formula	symmetry	case	theory	remark	result	lab value
Fe1 Mn4 Pd3	No. 123	-	HSE06 hybrid DFT	-	electronic density of states near the Fermi level (within about 0.2 eV) 0.298 states/eV per atom; electron spin polarization in an energy window around EF -23.33 %; largest local magnetic moment (spin contribution) 4.427 Bohr magnetons	-
Al2 Bi3 Ga1	No. 44	-	r2SCAN meta-GGA	-	lowest Γ-point phonon frequency excluding acoustic modes (imaginary reported as negative) 42.47 cm-1; average κL at room temperature 18.71 W/m·K; average κL at room temperature (isotopically pure) 18.76 W/m·K	-
MgSiPAs	I212121	-	mBEEF	-	cell volume per atom 21.9 Å³/atom	-
In4Al4NAs7	R3m	at 3 GPa	r2SCAN meta-GGA	-	a-axis length 4.016 Å; lattice constant c 78.75 Å; density 5.007 g/cc; ⟨dNN⟩ 2.380 Å; shortest center-to-vertex distance in the As coordination polyhedron 2.405 Å; maximum first-shell As–neighbour separation r_max 2.611 Å	-
Li1 O4 Sb1 Zn1	No. 82	-	PET-OMAD-S+D3(BJ) (machine-learned potential)	-	cell volume per atom 13.6 Å³/atom	-
Mg2 O3 Zn1	No. 71	-	HSE06 hybrid DFT	-	cell volume per atom 10.6 Å³/atom	-
Ag4 Pd1 Sr1	No. 187	(10-10)-plane biaxial strain: -2%	r2SCAN meta-GGA	-	cell volume per atom 20.4 Å³/atom	-
ordered ScP0.25As0.75	No. 65	[010] axis strained uniaxially by -3%	r2SCAN+SOC	-	electronic density of states near the Fermi level (within about 0.2 eV) 0.110 states/eV per atom; strain energy per atom 12.75 meV per atom; uniaxial normal stress (compression negative) -7.112 GPa	-
Ca1 Ni1 Sn3	No. 107	-	r2SCAN meta-GGA	-	ρ0 × λ (∥ c) 22.82 10⁻¹⁶ Ω m²	-
ordered Cs0.25Rb0.25K0.5I	No. 10	-	HSE06 hybrid DFT	-	calculated energy band gap 4.80 eV	-
ordered Hf0.5Zr0.5STe	No. 8	-	HSE06+D3(BJ)	-	lowest Γ-point phonon frequency excluding acoustic modes (imaginary reported as negative) 65.68 cm-1	-
Cu2 S1 Te2	No. 12	(001)-plane biaxial strain: -1.5%	GGA-PBEsol	-	electronic density of states near the Fermi level (within about 0.2 eV) 0.496 states/eV per atom; strain energy per atom 1.294 meV per atom; mean in-plane stress σ∥ (positive = tensile) -0.633 GPa	-
VGaF6	R-3	+0.75% biaxial strain in the (0001) plane	HSE06 hybrid DFT	-	largest local magnetic moment (spin contribution) 1.667 Bohr magnetons	-
Eu1 Na1 S2	No. 166	-	GGA-PBEsol	-	net magnetization 1.50 Bohr magnetons per atom	-
Al3 Cu1 Nb1 Ta1	No. 160	[1-100] axis strained uniaxially by +1%	PET-MAD-S 1.6 (machine-learned potential)	-	cell volume per atom 15.0 Å³/atom	-
ordered In0.5Ga0.5N	No. 115	(100)-plane biaxial strain: -1%	GGA-PBEsol	-	strain energy per atom 2.694 meV per atom; mean in-plane stress σ∥ (positive = tensile) -3.175 GPa	-
Al7 As5 Bi3 In1	No. 160	keeping the InAl7As5Sb3 lattice	PET-OMat-S+D3(BJ) (machine-learned potential)	without LO-TO splitting	ω_max(Γ) 377 cm-1	-
Ba2 Mg2 O1 P2	No. 139	-	r2SCAN meta-GGA	-	lowest Γ-point phonon frequency excluding acoustic modes (imaginary reported as negative) 75.34 cm-1	-
Rh7Al	Fm-3m	-	GGA-PBEsol	-	intrinsic resistivity at 300 K 7.9 μΩ-cm	-
Cl4 Hf1	No. 141	-	r2SCAN meta-GGA	-	total (electronic + ionic) dielectric constant 20.7	-
ordered Ga0.25Al0.75As0.25P0.5Sb0.25	No. 8	-	GGA-PBEsol	-	E_form -0.35 eV/atom	-
ordered Ba0.5Sr0.5SbO2Cl	No. 38	-	DFT-LDA	-	hole effective mass (harmonic mean over directions) 2.702 m₀	-
gamma-CuI	No. 216	-	DFT-LDA	without LO-TO splitting	ω_max(Γ) 156 cm-1	highest zone-centre phonon = 133 cm⁻¹ (single crystal, 80 K, Raman)
Au1 Ba2 P1	No. 225	-	SCAN	-	cell volume per atom 30.4 Å³/atom	-
O2 Sr1 Te1 Zr1	No. 99	-	PET-OMAD-S (machine-learned potential)	-	bulk modulus B0 87 GPa	-
Au4 Pd1 Sn1	No. 12	+2.25% biaxial strain in (010), no Poisson relaxation	optB86b-vdW	-	calculated energy band gap 0.00 eV	-
Mg2 Nb1 Zn3	No. 123	-	r2SCAN+SOC	-	E_form -0.06 eV/atom	-
Ni3Sn-type Ti3In	-	-	vdW-DF-cx	-	cell volume per atom 17.5 Å³/atom	-
O4 Sn1 Sr2	No. 64	-	r2SCAN+D3(BJ)	-	calculated energy band gap 3.76 eV	optical gap = 4.6 eV (roughly, at an unstated temperature, by optical absorption)
I1 Tl1	No. 11	-	optPBE-vdW	-	cell volume per atom 41.9 Å³/atom	I1 Tl1 (Pm-3m): volume = 36.99 Å³/atom (diffraction)
Ba2 Ni1 O6 Sb1	No. 225	-	GGA-PBEsol	-	lowest Γ-point phonon frequency excluding acoustic modes (imaginary reported as negative) 130.1 cm-1	-
Hf1 Te1	No. 186	-	GGA-PBEsol	-	cell volume per atom 26.4 Å³/atom	-